Simulation summary

compound	symmetry	system	theory	remark	energy of formation [eV per atom]	measured
ordered TiS0.8Se1.2	C2/m	-	r2SCAN+D3(BJ)	-	-1.41	-
Ba3RuSb2O6	P-3m1	-	r2SCAN	-	-1.90	-
CuAgZnSiSe2Te2	C2	-	PBEsol	-	-0.21	-
La10Ag8ZnCu	I4/mmm	-	HSE06	doubtful: it includes the strain energy of another functional's geometry	-0.27	-
iron monoarsenide	P63/mmc	-	PET-OMat-S (machine-learned potential)	not the ground state	-0.14	FeAs (westerveldite, Pnma): formation enthalpy = -43.51 kJ/mol (298.15 K)
Sc4PdPt2Ga	R-3m	-	r2SCAN-L	-	-0.99	-
ordered Tl2Cd0.5Hg0.5SiS4	P-42m	-	HSE06	doubtful: it includes the strain energy of another functional's geometry	-0.56	-
CaPt2AlSi	P4/nmm	-	PET-MAD-S 1.6 (machine-learned potential)	-	-1.09	-
BiSb7O12	P1	-	optPBE-vdW	doubtful: it includes the strain energy of another functional's geometry	-1.44	-
Li2Lu2Pd2SiGe	R3m	-	r2SCAN	-	-0.75	-
Ti2TaIr	P4/mmm	-	BEEF-vdW	-	-0.49	-
HfAlGe	Cmcm	-	vdW-DF-cx	doubtful: it includes the strain energy of another functional's geometry	-0.47	-
Mg4Hg2STe5	P3m1	-	HSE06	-	-0.65	-
Mg5ZnS4Te2	P3m1	-	HSE06	-	-1.21	-
Ti6NbAl5	Cmmm	-	r2SCAN	-	-0.37	-
Cu7Ag2	P-31m	-	BEEF-vdW	-	0.08	-
TaPd3	Pmmn	-	r2SCAN	-	-0.48	TaPd3 (I4/mmm): formation enthalpy = -144.4 kJ/mol (direct synthesis calorimetry at 1473 K)
Ru3Pt2PdNi6	Pmm2	-	N12	doubtful: it includes the strain energy of another functional's geometry	0.13	-
Sc2CrNi9	P4/mmm	-	PET-OMat-S (machine-learned potential)	-	-0.27	-
ordered Mg0.375Hg0.125Zn0.5Te	P3m1	-	r2SCAN	-	-0.68	-
LaRhZn	P-62m	-	HSE06	doubtful: it includes the strain energy of another functional's geometry	-0.77	-
Mo2Co5Ni	Amm2	-	PBEsol	-	-0.10	-
ordered Hf0.5Zr0.5CuGa	P-6m2	P-6m2 ordering, 25% unlike pairs	HSE06	doubtful: it includes the strain energy of another functional's geometry	-0.46	-
CsPo	F-43m	-	PBEsol	-	-0.03	-